cubic copper(II) chromite by rSCAN (remark: doubtful: it includes the strain energy of another functional's geometry) → formation energy -1.96 eV/atom; vs experiment: CuCr2O4 (I41/amd): formation enthalpy = -1293 kJ/mol (298 K)
rhombohedral InAlO3 (space group R3c, #161) by SevenNet-l3i5 (machine-learned potential) → lowest optical phonon at the zone centre (negative if imaginary) 145.2 cm⁻¹
tetragonal indium (space group I4/mmm, #139) by SevenNet-l3i5 (machine-learned potential) → volume 27.7 Å³/atom; vs experiment: volume = 26.14 Å³/atom (diffraction)
monoclinic magnesium metasilicate (space group C2/m, #12) by PBEsol → shortest distance from Si to its first shell of neighbours 1.624 Å, longest distance from Si to its first shell of neighbours 1.624 Å
monoclinic ordered In0.4Ga0.2Al0.4P (space group Cm, #8), under biaxial strain of -3% in the (010) plane by WC → energy relative to the unstrained cell 19.46 meV/atom, mean in-plane stress, positive in tension -4.647 GPa
SnVS4, 2D sheet, in-plane εxx = εyy = -2% by HSE06 (remark: doubtful: the run may have ended in a false, metastable or unconverged electronic or spin state) → largest spin moment on one atom 1.201 μB
SnGe2Te3 (space group P-3m1), -2% biaxial strain in the (0001) plane by PBE → calculated band gap 0.00 eV
tetragonal AlRh2Ir (space group P4/mmm, #123) by SCAN (remark: doubtful) → density of states within about 0.2 eV of the Fermi level 0.712 states/eV per atom